Calculated properties

Formula & Symmetry & Case & lab value & Method & Remark & Result \\
\hline
GaCuOS & P2_1/c, no. 14 & bromine in an interstitial position (Br_i) & - & a hydrogen-like model (on r2SCAN's band mass) & a hydrogen-like estimate & defect's acceptor level, above the valence-band top 0.13 eV; defect's deepest level, from the nearer band edge 0.13 eV \\
BiS2 & C2/m & (31-2) surface & - & r2SCAN+rVV10 & - & surface energy 0.45 J/m² \\
Fe2O(BO3) & P21/c & (100) surface, on: anion & - & r2SCAN+U & - & adsorption energy of H on an anion -1.11 eV \\
Cs16OF15 & R-3m, no. 166 & - & - & r2SCAN & - & formation energy -2.67 eV per atom \\
WMg3O6 & P2_1/c, no. 14 & - & - & DD-RSH-CAM with spin-orbit coupling & - & computed excess of the least direct gap over the band gap by DD-RSH-CAM 0.00 eV \\
zinc silicate-III & Pnma, no. 62 & - & Zn2SiO4 (willemite, R-3): band gap 5.4 eV & HSE06 & - & computed band gap 4.66 eV \\
Ni3Er4Ge & Pmm2, no. 25 & - & - & r2SCAN & - & mean energy of a set of vacancies 1.51 eV \\
Ag2CuSbTe4 & I-42m & - & - & r2SCAN & - & formation energy -0.05 eV per atom \\
B3 aluminum antimonide & - & - & band gap 1.6 eV (sphalerite, 298 K) & DD-r2SCANH with spin-orbit coupling & - & computed band gap 1.69 eV \\
Sc2TeSe2 & Immm & - & - & the study of doping limits (r2SCAN+rVV10, against HSE06's band edges) & - & n-type doping limit below the conduction-band bottom -0.41 eV; p-type doping limit above the valence-band top 0.15 eV; lower doping limit -0.41 eV \\
Mn2ThSi2 & I4/mmm, no. 139 & - & - & r2SCAN & - & bulk modulus 106 GPa \\
ZrCu2Cd & Fm-3m & (210) surface & - & r2SCAN & - & surface energy 1.85 J/m² \\
RuReTi2 & P4/mmm, no. 123 & - & - & r2SCAN & - & computed band gap 0.00 eV \\
Sb2Se2S & R-3m, no. 166 & - & Sb2Se2S (alloy, Pnma): band gap 1.25 eV (nanostructure, optical absorption) & HSE06 & - & computed band gap 0.31 eV \\
MnGe2Te4 & R-3m, no. 166 & - & - & r2SCAN+rVV10, for its lowest face & - & surface energy 0.17 J/m²; work function 4.84 eV \\
ZrRa2S4 & I4/mmm, no. 139 & - & - & r2SCAN & - & net magnetic moment 0.00 μB per atom \\